First-principles data

W2Mo2SeTe7 [P3m1, trigonal]
functional: SevenNet-l3i5 (machine-learned potential)
remark: doubtful: it includes the strain energy of another functional's geometry
formation enthalpy: -0.2 eV per atom

Heusler FeCo2In [Fm-3m, cubic]
functional: PET-OMat-S (machine-learned potential)
average volume per atom: 13 Å³/atom
expt.: volume 11.67 Å³/atom (diffraction)

Mg2HfTiO6 (magnesium hafnium titanium oxide) [Fm-3m, cubic]
functional: HSE06 hybrid DFT
theoretical electronic band gap: 2.5 eV

hafnium zirconate [Cmmm, orthorhombic], under uniaxial strain of +3% in the [100] direction
functional: WC
average volume per atom: 13 Å³/atom